Computed values

[DD-RSH-CAM] thortveitite-type Ca2As2O7, Sn substitutional on As, 1 of 6 replaced: theoretical electronic gap between occupied and empty levels = 5.801 eV, total magnetization of the cell = 1 Bohr magnetons, maximum spin magnetic moment on a single atom = 0.881 Bohr magnetons
[r²SCAN] NaSmTe2 [R-3m], (11-20) surface plane, 4.5 Å thick film: magnetic moment = 1.25 μB/atom
[HISS] Ta6Mo [R-3], (10-11) surface plane, 8.2 Å thick film: electron work function = 3.87 eV
[GGA-PBEsol] CsBiSTe [R3m]: CBM effective mass = 0.16 m_0
[HSE] MgZn2S3 [Cmc21], (100) surface, 17.4 Å film: surface energy = 0.42 J m-2
[GGA-PBEsol] Pb3SnSe4, (110) film, about 12 Å thick ({100} on the underlying cubic axes), with Ge for the outermost Sn: mean nearest-neighbour distance = 2.809 Å, out-of-plane distance between the outermost atoms = 9.081 Å, substituent–host nearest-neighbor distance in the film = 2.535 Å
[EAM (force field)] Fe5Pt3PdNi [P4mm], (110) surface plane, 7.5 Å thick film: surface energy = 2.31 J m-2
[GGA-PBEsol] HgZn2SSe2 [Pm], Al substitutional on Zn (site 2 of 4), 1 of 8 replaced: energy of substitution = 0.34 eV
[r²SCAN] RuNi2Cu2Al5 [P4/mmm], (110) surface plane, 8.4 Å thick film: density of states within about 0.2 eV of the Fermi energy = 0.397 states/eV per atom
[PET-OMat-S (machine-learned potential)] Co3Cu4 [I4mm]: lowest ω_opt(Γ) (< 0 if imaginary) = 80.48 cm⁻¹
[r²SCAN+D3(BJ)] Mo2SeTe3 [Pm], sheet, 1 layer: enthalpy of formation = -0.30 eV per atom
[GGA-PBEsol] Cd3Zn2SeTe4 [I-4m2], (100) surface plane, 8.8 Å thick film: ionization potential (IP) = 5.21 eV
[GGA-PBEsol] Y3AuZn2Al3 [P-62m]: V/N = 19.8 Å³ per atom
[PET-OMat-S (machine-learned potential)] V2CoNiSi2 [R-3m], (11-20) surface plane, 5.7 Å thick film: surface energy = 1.91 J m-2
[GGA-PBEsol] NiB [Cmcm]: V/N = 7.8 Å³ per atom; vs measured: volume 8.02 Å³/atom (diffraction)
[r²SCAN] Sc8Bi3AsTe4 [R-3m], S substitutional on Te (site 1 of 2), 1 of 8 replaced: energy of substitution = -0.27 eV